Calculated properties

According to PBEsol, the (100) surface of rutile HfO2 in P42/mnm (7.2 Å film) has an average nearest-neighbour interatomic distance of 1.996 Å, a distance between the top and bottom atomic planes of the slab of 6.738 Å and a shortest interatomic distance of 1.971 Å.
According to PBE, PdCoNi5AgIn4 in Pmm2 (remark: doubtful: the cell and its end members may not have kept one structure) has a mixing energy relative to PdNi6AgIn4 and PdCo6AgIn4 in the Pmm2 structure of 9.243 meV/atom.
According to PBE, hexagonal VNb3N4(11-20) surface in P-6m2 (5.8-Å-thick slab) has an average nearest-neighbour interatomic distance of 2.056 Å, a distance between the top and bottom atomic planes of the slab of 4.264 Å and a shortest interatomic distance of 1.913 Å.
According to PBE+D3(BJ), monoclinic MoWO4 in Cm has a mean atomic volume of 11 Å^3/atom.
At the PBE+D3(BJ) level, a (110) film of Na2HgO2 (about 7 Å thick, with Cu for the outermost Hg) shows a net magnetization of 0.1 μB per atom.
According to r²SCAN, the neutral point defect Zn_i in trigonal Zn6SSe5 in P3m1 (supercell of 48 atoms) has a maximum local spin moment of 0.000 Bohr magnetons.
At the PBE level, the neutral point defect Vac_Se (next to 3 W) in trigonal WNbSe2S2 in P3m1 (supercell of 24 atoms) shows a DOS within ~0.4 eV of EF of 0.438 states/eV per atom.
According to LDA, orthorhombic Al2Ti(010) surface in Cmmm (18.1-Å-thick slab) (remark: doubtful: it includes the strain energy of another functional's geometry) has a surface formation energy of 1.9 J m⁻².
According to PBE, orthorhombic Al12ZrHf3 in Amm2 (remark: doubtful: it relaxed to a cell whose proportions differ from the given one's by over 8%) has a mean atomic volume of 17 Å^3/atom.
At the PBE level, tetragonal WSi2(001) surface in I4/mmm (11.8-Å-thick slab) shows a DOS within ~0.2 eV of EF of 0.534 states/eV per atom.
At the PBE level, the neutral point defect Va_Ti (next to 6 N) in trigonal VTi2CN2 in P3m1 (24-atom supercell, referenced to the pure elements) (remark: doubtful: it includes the strain energy of another functional's geometry) shows a defect formation enthalpy ΔHf of 3.4 eV.
According to PBEsol, L12 MnNi3(111) surface (4.0-Å-thick slab) has a DOS within ~0.2 eV of EF of 1.219 states/eV per atom, a DOS spin polarization near EF of -43.38 % and a maximum local spin moment of 3.559 Bohr magnetons.
According to r²SCAN, rhombohedral Ca2P(11-20) surface in R-3m (10.4-Å-thick slab) has a vacuum work function of 2.9 eV.
At the PBE level, hexagonal GaAlSr6N6 in P-6 shows a CBM effective mass of 0.19 m_0.
Measurements on Si3N4 (amorphous) find an electron affinity of 2 eV. According to PBE, the (0001) surface of beta-Si3N4 in P63/m (4.4 Å film) has a CBM depth below vacuum of 4.6 eV.
At the PBEsol level, the (11-20) surface of Ba2Li2CS in P-6m2 (4.1 Å film) shows a calculated band gap of 0.0 eV.
According to r2SCAN+rVV10, monoclinic Sn2GeSi(010) surface in Cm (8.2-Å-thick slab) (remark: doubtful) has a DOS within ~0.2 eV of EF of 0.463 states/eV per atom.
According to LDA, trigonal ZnMnTe2(10-10) surface in P-3m1 (3.6-Å-thick slab) (remark: doubtful: it includes the strain energy of another functional's geometry) has a surface formation energy of 0.6 J m⁻².
Experimentally, Tl3AsS3 (R3m) has a volume of 26.41 Å³/atom (diffraction). According to WC, ellisite (Tl3AsS3) has a mean atomic volume of 25 Å^3/atom.
According to SevenNet-0 (machine-learned potential), the point defect Ga_Hg (next to 3 S and 1 Se) in monoclinic Zn3Hg2S2Se3 in Cm (substituted fraction x = 1/6) has a substitution energy E_sub of -1.2 eV.
According to PBE, the (001) surface of aurostibite (AuSb2) (6.8-Å-thick slab) (remark: doubtful: the cells may differ in a second way, such as a distortion that only some of them made, so their differences needn't come from the stated change) has a surface formation energy of 0.4 J m⁻².
At the RPBE+U level, the neutral point defect Vac_Mn in tetragonal MnO2 in P42nm (supercell of 36 atoms) (remark: doubtful: the moment doesn't fit the electron count, so bands are partly filled on this k-mesh) shows a total magnetic moment per cell of 0.893 Bohr magnetons and a maximum local spin moment of 2.954 Bohr magnetons.
According to TPSS, monoclinic Na4K4SiGe3As8 in C2 (remark: doubtful: it includes the strain energy of another functional's geometry) has an E_form of -0.4 eV per atom.
According to PBE, the neutral point defect Vac_As in wurtzite AlAs in P63mc (aluminum-rich, 36 atoms/cell) (remark: doubtful: it includes the strain energy of another functional's geometry) has a defect formation enthalpy ΔHf of 2.6 eV.
According to PBEsol, the neutral point defect Vac_C in hexagonal Nb3CN2 in P-6m2 (24-atom supercell, referenced to the pure elements) has a defect formation enthalpy ΔHf of 2.0 eV.
According to HSE06+D3(BJ), monoclinic InSc4N5(100) surface in C2/m (18.4-Å-thick slab) has a calculated band gap of 0.5 eV.
According to WC, the neutral point defect Vac_Sc in rhombohedral Al2BiScO6 in R3 (supercell of 40 atoms) (remark: doubtful: the moment doesn't fit the electron count, so bands are partly filled on this k-mesh) has a total magnetic moment per cell of 2.51 Bohr magnetons and a maximum local spin moment of 0.133 Bohr magnetons.
According to PBE+D3(BJ), a 2D sheet of As4S3Se3 has a calculated max. energy gap near EF of 0.982 eV and a calculated energy separation between the highest filled and lowest empty states of 0.982 eV.
According to r²SCAN, cubic ZnLa3O4 in P-43m has a mean atomic volume of 23 Å^3/atom.
According to LDA, the point defect Au_Hg (next to 3 S and 1 Te) in rhombohedral Hg2STe in R3m (substituted fraction x = 1/14) has a substitution energy E_sub of 0.6 eV.
At the PBEsol level, P substituting for O (site 1 of 2) in GeSiO4 in C2221 (1 in 16) shows a total magnetic moment per cell of 1 Bohr magnetons and a maximum local spin moment of 0.355 Bohr magnetons.
According to PBEsol, MnP-type VS(100) surface (11.7-Å-thick slab) (remark: doubtful: it includes the strain energy of another functional's geometry) has a surface formation energy of 1.5 J m⁻².